Simulation summary

[PBEsol] Sn3ZrC4 in No. 6, 3 GPa: mass per unit volume = 6.981 g/cm3, mean nearest-neighbour distance = 1.952 Å, mean first-shell distance at the Sn site = 2.379 Å
[PBE] L10 ZnNi, -0.8% (001) biaxial strain (remark: without LO-TO splitting): highest-frequency Γ mode without LO–TO splitting = 250 cm⁻¹
[PBE] cubic strontium magnesium tungstate, 2 GPa (remark: doubtful): electron effective mass m* = 1.12 m_0
[PBE+D3(BJ)] AlB6N7 in No. 42: formation enthalpy = -1.15 eV/atom
[GFN1-xTB (tight binding)] GeSi3 in No. 31, +1.5% (001) biaxial strain (remark: doubtful: the gap is so narrow that the bands may be inverted): harmonic mean of the directional hole effective masses = 0.256 m_0
[PBE] Zn8Au5 in No. 217, with the lattice vectors of Cu5Zn8 (remark: doubtful): density of states within about 0.4 eV of the Fermi energy = 0.159 states/eV per atom
[PET-OMat-S (machine-learned potential)] SnPbGe2 in No. 115 (remark: without LO-TO splitting): highest-frequency Γ mode without LO–TO splitting = 203 cm⁻¹
[PET-OMat-S (machine-learned potential)] Fe7Co in Im-3m, -1.2% biaxial strain in the (001) plane: strain energy Es = 2.419 meV per atom, half-trace of the in-plane stress tensor (compression negative) = -2.852 GPa
[rVV10] iron(III) oxychloride in No. 13, -1.5% axial strain in the [100] direction: largest atomic spin magnetic moment = 3.336 μB, strain energy Es = 1.113 meV per atom, stress along the uniaxial loading direction (positive for tension) = -1.490 GPa
[optB88-vdW] GeSi13 in R3m, +2% biaxial strain in the (0001) plane, other dimensions held: computed band-gap energy = 0.80 eV
[PBE+D3] NaKH2Te2 in No. 6, +3.6% axial strain in the [010] direction: electron effective mass m* = 0.32 m_0
[rVV10] Ge2SnMgO4 in No. 99, 1.5 GPa: computed band-gap energy = 1.41 eV
[PBEsol] SbAlPAs in No. 25: formation enthalpy = -0.06 eV/atom
[r²SCAN+D3(BJ)] S in P3121: V/N = 24.8 A^3/atom; vs expt.: S (Fddd): volume 25.52 Å³/atom (diffraction)
[PBE+D3(BJ)] Y4SSeTe4 in No. 12, 4 GPa: V/N = 26.9 A^3/atom
[PBE] NbHf3C4 in No. 221, 8 GPa (remark: doubtful): DOS(EF) = 0.193 states/eV per atom
[MEAM (force field)] Ni9Fe2Mn in No. 123, -1.5% (110) biaxial strain: strain energy Es = 5.468 meV per atom, half-trace of the in-plane stress tensor (compression negative) = -5.263 GPa
[r2SCAN] Sn2SiGeS8 in Pmmm: density of states within about 0.4 eV of the Fermi energy = 0.129 states/eV per atom
[HSE06] HfSSe, sheet: electron affinity (EA) = 4.82 eV
[PBE] Li4MoFe3P4 in Amm2, -3% biaxial strain in the (100) plane, other dimensions held: net magnetization = 0.25 μB/atom
[PBE] Zr4SSe7, 2D form, biaxial in-plane strain ε = +1.5%: electron affinity (EA) = 5.10 eV
[r2SCAN] Co6WTa in No. 187 (remark: doubtful: it includes the strain energy of another functional's geometry): formation enthalpy = -0.01 eV/atom
[PBEsol] Ge2SiN4 in No. 9, -3% uniaxial deformation along [010], cell otherwise fixed (remark: without LO-TO splitting): highest-frequency Γ mode without LO–TO splitting = 926 cm⁻¹
[PBE] WVS3Te in No. 156: density of states within about 0.2 eV of the Fermi energy = 0.392 states/eV per atom, near-EF spin polarization = -51.80 %, largest atomic spin magnetic moment = 0.882 μB
[PBEsol] AlGaInP3 in No. 8, -1.6% (100) biaxial strain: harmonic mean of the directional hole effective masses = 0.263 m_0, strain energy Es = 5.750 meV per atom, half-trace of the in-plane stress tensor (compression negative) = -2.608 GPa
[PET-MAD-S 1.6 (machine-learned potential)] Al2InP3 in No. 146: formation enthalpy = -0.59 eV/atom
[PBEsol] CoPd in Pm, +6.75% shear strain between [001] and [010]: density of states within about 0.2 eV of the Fermi energy = 1.030 states/eV per atom, near-EF spin polarization = -70.63 %, largest atomic spin magnetic moment = 1.920 μB, strain energy Es = 12.03 meV per atom, shearing stress (τ) = 4.450 GPa; vs expt.: unstrained CoPd (phase not stated): ordered moment 1.97 μB (for Co, neutron diffraction)
[PBEsol] Sr3Al3Si2TaO14 in No. 150: formation enthalpy = -3.11 eV/atom
[PBEsol] SnZnSSe in No. 156: θD^el = 198.8 K
[PET-OMAD-S+D3(BJ) (machine-learned potential)] cubic CsPbBr3 in Pm-3m: V/N = 38.9 A^3/atom; vs expt.: volume 40.45 Å³/atom (diffraction)
[rev-vdW-DF2] Fe2SeTe in No. 99: density of states within about 0.2 eV of the Fermi energy = 0.784 states/eV per atom, mean Fermi velocity ⟨vF⟩ = 2.643 10⁵ m/s, near-EF spin polarization = 0.74 %, largest atomic spin magnetic moment = 1.744 μB
[LDA] LiH in Fm-3m, -1% uniaxial strain along [111] (remark: without LO-TO splitting): highest-frequency Γ mode without LO–TO splitting = 664 cm⁻¹; vs expt.: unstrained LiH (Fm-3m): highest zone-centre phonon 592 cm⁻¹ (zone-centre TO phonon)